DFT results

Experimentally, GaAs (F-43m) has a volume of 22.59 Å³/atom (diffraction).
Q: What does PBE+D3(BJ) give for zinc-blende GaAs (F-43m)?
A: The V/N is 22.9 Å3/atom.

When Li2Ca (Fd-3m) at ambient pressure is measured, the volume is 28.94 Å³/atom (diffraction).
Task: estimate the MACE-MPA-0 (machine-learned potential) result for Li2Ca (Fd-3m) (at 1.5 GPa).
Answer: V/N 25.4 Å3/atom

Task: estimate the r²SCAN result for Zr2SrBaO6 (Cmmm).
Answer: V/N 14.5 Å3/atom

Q: What does RPBE give for BiCuPCl (R3m) (at 1 GPa)?
A: The V/N is 28.1 Å3/atom.

Q: What does PBE give for CoMn3LuC (P6/mmm)?
A: The V/N is 12.6 Å3/atom.

Task: estimate the PET-OMat-S (machine-learned potential) result for Pt7Si4 (Imm2) (-0.5% biaxial strain in the (100) plane).
Answer: V/N 15.0 Å3/atom

Task: estimate the PBEsol result for SnGeSeS3 (P1) (-1.5% uniaxial strain along [001]).
Answer: V/N 26.2 Å3/atom

Task: estimate the EAM (force field) result for PtAgCuAl (Pmmm) (+2.4% uniaxial strain along [001]) (remark: doubtful: it relaxed to a cell whose proportions differ from the given one's by over 8%).
Answer: V/N 14.7 Å3/atom

Task: estimate the rigid-ion Morse (force field) result for Mg3MnO4 (Pm-3m).
Answer: V/N 9.9 Å3/atom

Task: estimate the SevenNet-l3i5 (machine-learned potential) result for ZnCd3MgTe5 (Cm) (-1% biaxial strain in the (001) plane).
Answer: V/N 34.3 Å3/atom

Measurements on ZnLa (Pm-3m) find a volume of 26.37 Å³/atom (diffraction).
Task: estimate the PET-OMat-S (machine-learned potential) result for ZnLa (Pm-3m).
Answer: V/N 26.6 Å3/atom

As measured, unstrained TiO2 (P42/mnm) has a volume of 10.41 Å³/atom (diffraction).
Task: estimate the PET-OMAD-S (machine-learned potential) result for TiO2 (Pnma) (+2% biaxial strain in the (010) plane).
Answer: V/N 17.0 Å3/atom

In the lab, CdS (F-43m) shows a volume of 24.81 Å³/atom (diffraction).
Task: estimate the r²SCAN result for CdS (P3m1).
Answer: V/N 25.5 Å3/atom

Experimentally, Al3Ta (I4/mmm) has a volume of 15.75 Å³/atom (293 K, diffraction).
Q: What does PBEsol give for D022 Al3Ta?
A: The V/N is 15.6 Å3/atom.

Q: What does PET-OMat-S (machine-learned potential) give for TiPbCu2O4 (I-4m2) (at 10 GPa)?
A: The V/N is 12.3 Å3/atom.

Task: estimate the PET-MAD-S 1.6 (machine-learned potential) result for Zn4MgSe2Te3 (I-4m2).
Answer: V/N 26.9 Å3/atom